Calculated properties

At the LDA level, rock-salt PbSe in Fm-3m shows an average volume per atom of 28 Å³/atom. When it is measured, the volume is 28.45 Å³/atom (120 K, diffraction).